First-principles data

Task: estimate the DFT (PBEsol) result for Mg3ZrTi2Pd6 (#71).
Answer: density of states within about 0.4 eV of the Fermi level 0.781 states/eV per atom, highest zone-centre vibration of the computed cell 301.4 cm⁻¹ and energy of mixing from MgZrPd2 and MgTiPd2 in the Fm-3m structure 3.302 meV/atom

Task: estimate the vdW-DF-cx result for Nb3WO8 (#221) (ε_[111] = +0.8%, uniaxial).
Answer: density of states within about 0.4 eV of the Fermi level 1.068 states/eV per atom, energy relative to the unstrained cell 0.210 meV/atom and uniaxial stress, positive in tension 1.098 GPa

Task: estimate the DFT-LDA result for Ge3InGaTe6 (R3m).
Answer: density of states within about 0.4 eV of the Fermi level 0.308 states/eV per atom

Task: estimate the r2SCAN meta-GGA result for Mn2FeNi (#25).
Answer: density of states within about 0.4 eV of the Fermi level 1.192 states/eV per atom, highest zone-centre vibration of the computed cell 343.5 cm⁻¹ and energy of mixing from MnFe and MnNi in the Pmmn structure 8.105 meV/atom

Task: estimate the DFT (PBEsol) result for Au2Ag8InSb (#12) (under 10 GPa pressure) (remark: doubtful).
Answer: density of states within about 0.4 eV of the Fermi level 0.231 states/eV per atom

Q: What does DFT-LDA give for cubic VN?
A: The density of states within about 0.4 eV of the Fermi level is 0.799 states/eV per atom and the highest zone-centre vibration of the computed cell is 550.8 cm⁻¹.

Task: estimate the DFT-LDA result for CaNbO3 (#167).
Answer: density of states within about 0.4 eV of the Fermi level 0.330 states/eV per atom and highest zone-centre vibration of the computed cell 747.4 cm⁻¹

Task: estimate the MS-B86bl result for TaVRh2 (#123).
Answer: density of states within about 0.4 eV of the Fermi level 0.945 states/eV per atom and energy of mixing from VRh and TaRh in the P4/mmm structure -10.89 meV/atom

Q: What does r2SCAN meta-GGA give for Co8Al3C (#89)?
A: The density of states within about 0.4 eV of the Fermi level is 0.655 states/eV per atom, the spin polarisation near the Fermi level is -64.31 % and the largest spin moment on one atom is 1.543 μB.

Task: estimate the MS-PBEl result for Y6Pt3Al2Ga (#5).
Answer: density of states within about 0.4 eV of the Fermi level 0.801 states/eV per atom

Task: estimate the r2SCAN+rVV10 result for GaAl6N3As4 (R3m).
Answer: density of states within about 0.4 eV of the Fermi level 0.067 states/eV per atom

Task: estimate the HSEsol result for AuIn (#129).
Answer: density of states within about 0.4 eV of the Fermi level 0.255 states/eV per atom

Q: What does DFT (PBEsol) give for HfZrSnSe5Te (#8)?
A: The density of states within about 0.4 eV of the Fermi level is 0.213 states/eV per atom.

Q: What does DFT (PBEsol) give for MnFe2Co3Si6 (C2/m)?
A: The density of states within about 0.4 eV of the Fermi level is 0.561 states/eV per atom, the spin polarisation near the Fermi level is 18.51 %, the shear modulus (Hill average) is 79.02 GPa, the Young's modulus (Hill average) is 213.9 GPa, the highest zone-centre vibration of the computed cell is 403.1 cm⁻¹ and the largest spin moment on one atom is 0.385 μB.

Q: What does OFR2 give for Ru2B (Pnnm)?
A: The density of states within about 0.4 eV of the Fermi level is 0.890 states/eV per atom.

Task: estimate the DFT (PBEsol) result for InBiS2 (#12) (under 8 GPa pressure).
Answer: density of states within about 0.4 eV of the Fermi level 0.146 states/eV per atom and highest zone-centre vibration of the computed cell 353.7 cm⁻¹

Task: estimate the vdW-DF2 result for Cu4SnPbSe6 (#8).
Answer: density of states within about 0.4 eV of the Fermi level 0.564 states/eV per atom

Q: What does DFT (PBEsol) give for Ta2VC3 (P4/nmm) (on the lattice of Ta2NbC3)?
A: The density of states within about 0.4 eV of the Fermi level is 0.457 states/eV per atom.

Task: estimate the AM05 result for FeO (#63).
Answer: density of states within about 0.4 eV of the Fermi level 0.735 states/eV per atom and largest spin moment on one atom 3.318 μB
In the lab, FeO (Fm-3m) shows an ordered moment of 4.03 μB (for Fe, for the composition Fe₀.₉₉O, at 8 K, by neutron diffraction, on a powder).

Q: What does DFT (PBEsol) give for WTiGeSi3 (P4/mmm)?
A: The density of states within about 0.4 eV of the Fermi level is 0.347 states/eV per atom, the shear modulus (Hill average) is 139.1 GPa, the Young's modulus (Hill average) is 330.7 GPa, the elastic constant C11 is 287.0 GPa, the elastic constant C12 is 146.8 GPa and the elastic constant C13 is 92.22 GPa.

Task: estimate the r2SCAN+D3(BJ) result for Ti3Se2 (#139).
Answer: density of states within about 0.4 eV of the Fermi level 0.523 states/eV per atom and highest zone-centre vibration of the computed cell 335.3 cm⁻¹

Task: estimate the DFT-LDA result for VCrB (#46).
Answer: density of states within about 0.4 eV of the Fermi level 0.649 states/eV per atom

Task: estimate the DFT-LDA result for Al4N2AsSb (#25).
Answer: density of states within about 0.4 eV of the Fermi level 0.184 states/eV per atom

Task: estimate the DFT (PBEsol) result for Hf2ZrIr6Pt3 (#12) (under biaxial strain of +1.5% in the (001) plane, other dimensions fixed).
Answer: density of states within about 0.4 eV of the Fermi level 0.549 states/eV per atom, energy relative to the unstrained cell 14.67 meV/atom and mean in-plane stress, positive in tension 9.782 GPa

Task: estimate the TPSS result for Ta4Nb3 (#191).
Answer: density of states within about 0.4 eV of the Fermi level 0.983 states/eV per atom

Q: What does DFT (PBEsol) give for Hf3Al2B4 (#155)?
A: The density of states within about 0.4 eV of the Fermi level is 0.134 states/eV per atom, the shear modulus (Hill average) is 131.2 GPa, the Young's modulus (Hill average) is 317.5 GPa, the highest zone-centre vibration of the computed cell is 759.7 cm⁻¹, the Poisson's ratio (Hill average) is 0.210 and the longitudinal speed of sound in a polycrystal is 6.116 km/s.

Q: What does PBEsol+SOC give for NbVF6 (#139) (ε_[110] = -0.5%, uniaxial)?
A: The density of states within about 0.4 eV of the Fermi level is 0.522 states/eV per atom, the largest spin moment on one atom is 2.270 μB and the largest orbital moment on one atom, in size is 0.119 μB.

Task: estimate the DFT (PBEsol) result for CdHgSnGeAs4 (#82).
Answer: density of states within about 0.4 eV of the Fermi level 0.181 states/eV per atom, shear modulus (Hill average) 22.58 GPa, Young's modulus (Hill average) 59.88 GPa, highest zone-centre vibration of the computed cell 252.2 cm⁻¹, energy of mixing from Cd2SnGeAs4 and Hg2SnGeAs4 in the I-42m structure 0.997 meV/atom and Poisson's ratio (Hill average) 0.326

Task: estimate the HSE06 hybrid DFT result for Zr2PdSi2 (C2/m).
Answer: density of states within about 0.4 eV of the Fermi level 0.455 states/eV per atom

Q: What does PBEsol+SOC give for Rh8CoNi (P2/m)?
A: The density of states within about 0.4 eV of the Fermi level is 1.381 states/eV per atom, the largest spin moment on one atom is 1.737 μB and the largest orbital moment on one atom, in size is 0.086 μB.

Q: What does rev-vdW-DF2 give for Hf2Pd3Ag (#99)?
A: The density of states within about 0.4 eV of the Fermi level is 0.414 states/eV per atom.

Q: What does HISS give for Fe3PdB2 (#42)?
A: The density of states within about 0.4 eV of the Fermi level is 0.274 states/eV per atom, the spin polarisation near the Fermi level is -14.57 % and the largest spin moment on one atom is 3.256 μB.